{"compound": "ordered RuCl₂.₅Br₀.₅", "space_group": "Amm2", "method": "PBE+D3(BJ)", "ΔEf [eV/atom]": -0.62}
{"compound": "Sn₂GeSiO₈", "space_group": "I-4", "method": "DFT (PBEsol)", "ΔEf [eV/atom]": -1.92}
{"compound": "graphite (carbon)", "space_group": "P6₃/mmc", "system": "-0.5% biaxial strain in the (0001) plane", "method": "optB88-vdW", "remark": "without LO-TO splitting", "top zone-centre optical mode [cm^-1]": 1606, "measured": "unstrained C (graphite, P63/mmc): highest zone-centre phonon 1587 cm⁻¹ (single crystal, E1u mode, infrared-active)"}
{"compound": "Co₂Cu₂Al", "space_group": "I4/mmm", "method": "DFT (PBEsol)", "net magnetization [μB per atom]": 0.29}
{"compound": "monoclinic gallium oxide", "method": "optB88-vdW", "mean atomic volume [Å³ per atom]": 10.8, "measured": "volume 10.44 Å³/atom (273 K, diffraction)"}
{"compound": "AgHg2GaS4", "space_group": "Pmn21", "method": "SevenNet-l3i5 (machine-learned potential)", "mean atomic volume [Å³ per atom]": 24.6}
{"compound": "LiReSbBi", "space_group": "I4/mmm", "method": "DFT (r2SCAN)", "remark": "doubtful: it includes the strain energy of another functional's geometry", "ΔEf [eV/atom]": 0.27}
{"compound": "CaTi2GeO6", "space_group": "Fm-3m", "method": "DFT (PBEsol)", "a [angstrom]": 7.684, "mass per unit volume [g cm⁻³]": 4.456, "average nearest-neighbor distance ⟨dNN⟩ [angstrom]": 2.080, "shortest bond length from Ge to its first coordination sphere [angstrom]": 2.717, "longest Ge–neighbour distance in the first coordination sphere [angstrom]": 2.717}
{"compound": "chalcopyrite magnesium silicon nitride", "space_group": "I-42d", "system": "-1.6% uniaxial strain along [001]", "method": "PET-OMAD-S (machine-learned potential)", "mean atomic volume [Å³ per atom]": 10.6}
{"compound": "ordered Sn₀.₅Ge₀.₅O", "system": "two-dimensional structure", "method": "HSE06@PBE", "calculated smallest valence-to-conduction band gap at the same k-point [eV]": 3.050}
{"compound": "MnFeCo6", "space_group": "P4/mmm", "method": "MEAM (force field)", "remark": "without LO-TO splitting", "top zone-centre optical mode [cm^-1]": 274}
{"compound": "Pt₂CuAl", "space_group": "P4/mmm", "system": "+3% uniaxial strain along [110], other dimensions held", "method": "DFT (PBE)", "DOS near EF (about ±0.2 eV) [states/eV per atom]": 0.197, "Fermi velocity averaged over the Fermi surface [10⁵ m/s]": 5.952, "elastic strain energy [meV atom⁻¹]": 11.59, "stress along the uniaxial loading direction (positive for tension) [GPa]": 8.418}
{"compound": "iron (Fe)", "space_group": "Fm-3m", "method": "DFT (PBEsol)", "remark": "doubtful", "elastic stiffness constant C44 [GPa]": 270.7, "ν_VRH": 0.250, "longitudinal wave speed cL in a polycrystal [km/s]": 7.822, "S-wave velocity of the polycrystalline material [km/s]": 4.516, "elastic Debye temperature θD [K]": 696.3, "measured": "Fe (Im-3m): longitudinal speed of sound 5.85 km/s (polycrystal, 293 K), transverse speed of sound 3.224 km/s (293 K, soft iron), Debye temperature 460 K (calorimetric, fit at T near theta/2); Fe (α, bcc, Im-3m): Poisson's ratio 0.28"}
{"compound": "sulphotsumoite (Bi₃Te₂S)", "method": "PBE+D3", "remark": "without LO-TO splitting", "top zone-centre optical mode [cm^-1]": 205}
{"compound": "Hg2Cd2S3Se", "space_group": "P3m1", "system": "-1.5% biaxial strain in the (11-20) plane", "method": "DFT (r2SCAN)", "a [angstrom]": 4.197, "unit-cell parameter c [angstrom]": 13.59, "mass per unit volume [g cm⁻³]": 6.317, "average nearest-neighbor distance ⟨dNN⟩ [angstrom]": 2.563, "shortest bond length from S to its first coordination sphere [angstrom]": 2.547, "longest S–neighbour distance in the first coordination sphere [angstrom]": 2.574}
{"compound": "Cs₂WTlF₆", "space_group": "Fm-3m", "system": "on the lattice of Rb2WTlF6", "method": "DFT (PBEsol)", "DOS near EF (about ±0.2 eV) [states/eV per atom]": 1.612}